DFT results

Calculations on rhombohedral Mg2Sn2As3 (11-20) in R3m, No. 160 (slab thickness = 8.1 Å) with r2SCAN yield a calculated minimum direct band gap of 0.860 eV.

Calculations on monoclinic TaZrTe2S2 in P2/m, No. 10 with PBE+D3(BJ) yield a DOS within ~0.4 eV of E_F of 0.471 states/eV per atom and an excess enthalpy over a mechanical mixture of P2/m TaZrS4 and P2/m TaZrTe4 of 19.31 meV/atom.

Calculations on a neutral O vacancy (site 5 of 6) in MgZn2O3 in P3m1 (36-atom cell, from the pure elements) with LDA (remark: doubtful: it includes the strain energy of another functional's geometry) yield a formation energy of 5.22 eV.

In experiments on TiO2 (phase not stated), the electron affinity is 4.8 eV (single crystal, (110) face, derived from measured work function minus bulk Fermi level depth, UPS and conductivity). Calculations on the (110) surface of TiO2(B) in C2/m (3.6 Å film) with HSEsol yield an electron affinity χ of 3.89 eV.

With PBEsol, we obtain for orthorhombic WRuO4 (100) in Cmmm, No. 65 (slab thickness = 6.8 Å) a work function of 5.65 eV.

With PBE+D3(BJ), we obtain for Se replacing Cl (SeCl) in orthorhombic LiCl in Immm, No. 71 ((110)-oriented, in-plane biaxial strain of +1.6%, 1 of 16 sites doped) a M_tot per cell of 1 μB and a highest spin magnetic moment among all atomic sites of 0.329 μB.

Calculations on a two-dimensional (2D) nanosheet of monoclinic ZrSnS4 in P2/m, No. 10 (4L) with PBE+D3(BJ) yield an energy of cleavage of 0.37 J m-2.

With EAM (force field), we obtain for orthorhombic FeCoPtNi in Pmm2, No. 25 an atomic volume of 11.7 Å^3/atom.

With AM05, we obtain for substitutional Au (AuAg) (site 1 of 2) in rhombohedral Ag in R-3m, No. 166 (3.7% Au-doped) a DOS within ~0.4 eV of E_F of 0.264 states/eV per atom.

With PBEsol, we obtain for the (111) surface of Mo in Im-3m (6.3 Å film) a DOS within ~0.2 eV of E_F of 1.055 states/eV per atom.

Calculations on Bi replacing Sn (BiSn) in trigonal ZrSnSe4 in P-3m1, No. 164 (1 of 4 replaced) with PBE+D3(BJ) yield a substitution energy E_sub of 0.97 eV.

With PBE+D3(BJ), we obtain for rhombohedral Hg2Zn3S4Se (11-20) in R3m, No. 160 (slab thickness = 7.9 Å) an electron affinity χ of 4.26 eV.

Calculations on the (001) surface of CoNiSi in Pnma (10.5 Å film) with PBE yield a specific surface energy of 2.25 J m-2.

Calculations on orthorhombic Cs3BrI2 (100) in Cmmm, No. 65 (slab thickness = 9.4 Å) with PBEsol yield a specific surface energy of 0.13 J m-2.

Calculations on MnFeCo2 in P4/mmm with r2SCAN yield a DOS within ~0.4 eV of E_F of 0.364 states/eV per atom, a degree of spin polarisation around E_F of 35.54 % and a highest spin magnetic moment among all atomic sites of 3.145 μB.

When MgO (Fm-3m) is measured, the electron affinity is 1 eV. Calculations on the (10-10) surface of h-MgO in P63/mmc (18.1 Å film) with LAK yield an electron affinity χ of 1.94 eV.

Calculations on monoclinic Sr2Pd2In in C2/c, No. 15 with SCAN (remark: doubtful: it includes the strain energy of another functional's geometry) yield a formation enthalpy of -0.76 eV atom⁻¹.

Calculations on P replacing O (PO) in tetragonal ZrO2 in P4_2/nmc, No. 137 (25% P-doped) with r2SCAN yield a unit-cell parameter c of 6.918 Å, an average distance from the impurity site to the 2 nearest atoms of 2.646 Å and a relative change in volume per atom of 36.23 %.

Calculations on rhombohedral InAlPSb in R3m, No. 160 with RPBE+D3 yield a DOS within ~0.4 eV of E_F of 0.091 states/eV per atom.

With PET-OMAD-S (machine-learned potential), we obtain for rhombohedral ordered PbS0.5Se0.5 in R-3m, No. 166 an atomic volume of 27.1 Å^3/atom.

With LDA, we obtain for Hf replacing Ti (HfTi) in C54 TiGe2 in Fddd, No. 70 (25% Hf-doped) a DOS within ~0.4 eV of E_F of 0.353 states/eV per atom.

Calculations on P replacing O (P_O) (site 1 of 3) in thortveitite-type Cd2V2O7 (1 of 21 replaced) with PBE yield an a of 7.233 Å, a cell length b of 9.182 Å, a unit-cell parameter c of 5.167 Å, an average distance from the impurity site to the 2 nearest atoms of 2.253 Å and a relative change in volume per atom of 2.715 %.

When undoped GaP0.5As0.5 (alloy, F-43m) is measured, the band gap is 2.0 eV (300 K). With revPBE+D3(BJ), we obtain for C replacing As (CAs) in CuPt-ordered GaP0.5As0.5 (1 of 7 replaced) a calculated largest spacing between adjacent energy levels near the Fermi level of 1.267 eV and a calculated energy separation between the highest filled and lowest empty states of 0.000 eV.

Calculations on fcc Ir (110) (slab thickness = 6.8 Å) with PBE yield a DOS within ~0.2 eV of E_F of 1.565 states/eV per atom.

With PBEsol, we obtain for C substituting for B (next to 4 As) in InB2PAs2 in P3m1 (1 in 8) a substitution energy E_sub of 2.70 eV.

Calculations on Zr replacing Bi (ZrBi) in monoclinic Na3BiO4 in P2/c, No. 13 (1 of 4 replaced) with PBEsol yield a M_tot per cell of 0.999 μB and a highest spin magnetic moment among all atomic sites of 0.195 μB.

With PBE, we obtain for monoclinic CdHfO3 (001) in C2/m, No. 12 (slab thickness = 7.1 Å) an electron affinity χ of 3.51 eV.

Calculations on Zn substituting for Al in ScInAl2O6 in P-3m1 (1 in 6) with PBEsol yield a substitution energy E_sub of 5.62 eV.

With MACE-MPA-0 (machine-learned potential), we obtain for Ge3Sn2SiN8 in Pm a shear modulus (VRH average) of 49.82 GPa, a Young's modulus E in the Hill approximation of 132.9 GPa and a maximum phonon frequency at Γ (simulation cell) of 809.1 cm-1.

In the lab, LiF (Fm-3m) shows an electron affinity of 1 eV (nanostructure, 15 nm nanocrystalline film on Si(001), not epitaxial, (e). Calculations on cubic LiF (110) in Fm-3m, No. 225 (slab thickness = 4.3 Å) with rSCAN yield an electron affinity χ of 0.83 eV.

Calculations on the (11-20) surface of WMoN2 in P3m1 (7.2 Å film) with LDA yield a work function of 4.46 eV.

With LDA, we obtain for hexagonal HfWN2 (11-20) in P-6m2, No. 187 (slab thickness = 3.7 Å) a work function of 3.49 eV.